According to rev-vdW-DF2, MoWS2Te2 [P-6m2, hexagonal] has an enthalpy of formation of -0.5 eV/atom.

At the PBEsol level, AlScLa2O6 [R-3, rhombohedral] ((0001) biaxial strain, ε = -1.6%) (remark: doubtful) shows an orientationally averaged effective hole mass (harmonic average) of 1.688 m₀.

Measurements on ZnTe (P63mc) find a volume of 27.59 Å³/atom (diffraction). According to PBEsol, hexagonal ZnTe [P6_3mc, hexagonal] has a cell volume per atom of 28 Å³ per atom.

According to PBE, TiHfPbSrO6 [Pmmm, orthorhombic] has a crystallographic density Dx of 7.710 g cm⁻³, a mean nearest-neighbor separation of 2.162 Å, an a-axis lattice constant of 4.075 Å, a length of lattice vector b of 5.697 Å, a c-axis lattice parameter of 5.726 Å and an average nearest-neighbor distance at the 12-coordinate Pb site of 2.877 Å.

In the lab, ZrBaO3 (Pm-3m) at ambient pressure shows a volume of 14.73 Å³/atom (diffraction). According to PBE, cubic ZrBaO3 [Pm-3m, cubic] (pressurized to 4 GPa) has a cell volume per atom of 15 Å³ per atom.

As measured, unstrained TiBaO3 (P4mm) has a smallest direct gap of 3.05 eV (298 K, optical absorption). At the GW (G₀W₀@PBE) level, TiBaO3 [Amm2, orthorhombic] ((001) biaxial strain, ε∥ = +3%, ε⊥ = 0) shows a theoretical minimum direct band gap of 4.149 eV.

According to MACE-MPA-0+D3(BJ) (machine-learned potential), MgCdO2 [P3m1, trigonal] has an enthalpy of formation of -2.0 eV/atom.

At the SCAN level, VNbTi2O8 [C2/m, monoclinic] shows a maximum local spin moment of 1.711 Bohr magnetons.